Computed values

## DyMnSi (Pnma), no spin
r²SCAN results
formation energy from the elements: -0.3 eV per atom

## BaPt (21-30) surface (P63/mmc)
r2SCAN+rVV10 results
E_vac − E_F: 2.4 eV

## Na3PO4 (R3c)
diffusion Monte Carlo on cohesion (with LDA's fixed nodes, against r2SCAN) results
DMC correction to E_coh: 0.02 eV per atom

## junction between Pt and the H-covered (110) face of GaP
Our DFT code (PBE) results
n-type Schottky barrier height: 1.36 eV
separation work: 2.15 J/m²
Schottky pinning parameter S: 0.57

## INa5O6 (C2/m)
HSE06 results
computed direct band gap: 4.23 eV

## Cl18Er3Na3Sm2 (Pm), element: Na, temperature: 600, vacancies: 2
PET-OMat corrected by r2SCAN+rVV10, by classical dynamics results
remark: an upper limit
log₁₀ D_tr of Na (or upper bound) at 600 K for a vacancy fraction of 2% on its sublattice (classical MD, DFT-corrected potential): -5.10 cm²/s
log Na-ion conductivity (or upper bound) at 600 K with 2% Na vacancies: -0.93 log₁₀ of S/cm

## gamma-zirconium monohydride (102) surface
r2SCAN+rVV10 results
surface energy σ: 2.1 J/m²

## TiNiPt2 (I4/mmm)
r²SCAN results
volumetric mass density: 14.76 g/cc
E_compound − E_competing phases: 16 meV per atom
E_coh: 5.98 eV per atom
electronic DOS g(E_F): 0.54 per eV per atom

## NV⁻ center in diamond with 3.5% ¹³C under (−2, 0, 0)% strain
r2SCAN hyperfine tensors in a cluster-correlation expansion results
inhomogeneous dephasing time T_2*: 0.338 µs
transverse relaxation time T_2: 0.281 ms

## MgO: MgO with 1 B, 1 C and 1 H added, and 1 O removed, in charge state +2, structure 8baa88
Our DFT code (PBEsol) results
E_rel (start = 0): 0.04 eV

## BIPY3 (P3m1)
r²SCAN results
mean atomic volume: 25 A^3/atom

## Ni2P3W (P-6m2)
r²SCAN results
formation energy from the elements: -0.5 eV per atom

## zeolitic SiO2 (framework type ITW, 0 bridging CF2 units)
Our DFT code (PBE-D3) results
bulk modulus B: 14.9 GPa
static dielectric constant ε_s: 3.41
density (calc.): 1.87 g/cc

## H3C–Si–Si–F dimer with O inserted into the dimer bond
Quantum ESPRESSO (PBE, equivalent core) results
Si 2p core-level shift of the right atom: 2.06 eV

## Ga3Nb5 (I4/mcm)
r²SCAN results
mean atomic volume: 17 A^3/atom
experiment: volume 16.78 Å³/atom (diffraction)

## potassium hexafluorovanadate(V) (KVF6) (R-3m)
HSE06 results
computed direct band gap: 4.92 eV

## Rb2CdSiO4 (I-4)
HSE06 results
computed direct band gap: 4.63 eV

## Co2GaY2 (Immm), no spin
r²SCAN results
formation energy from the elements: -0.3 eV per atom

## CsF2O6Rb2TlV2 (P-3m1)
r²SCAN results
net magnetization: 0.0 μ_B/atom

## copper zinc silicon selenide (Cu2ZnSiSe4) (Pnma)
r2SCAN+rVV10 results
computed band gap E_g: 0.9 eV
experiment: Cu2ZnSiSe4 (wurtz-stannite, Pmn21): band gap 2.15 eV (indirect, E perpendicular to c, extrapolated to 0 K)

## Zr-doped Cu Σ5(310) grain boundary
Our DFT code (PBE) results
separation work: 3.25 J/m²
E_seg: -1.63 eV per solute
segregation energy of the most weakly bound solute: -1.63 eV
GB expansion δz: 1.13 Å

## P3PrZn3 (P63/mmc)
r²SCAN results
formation energy from the elements: -0.7 eV per atom

## B4LaN5 (P21)
r2SCAN+rVV10 results
formation energy from the elements: -1.4 eV per atom

## 10 µm zinc-blende BN layer doped at 1×10¹⁶ cm⁻³
VASP (PBE) results
remark: an upper limit
log₁₀ J_tun at breakdown: -20 A/cm²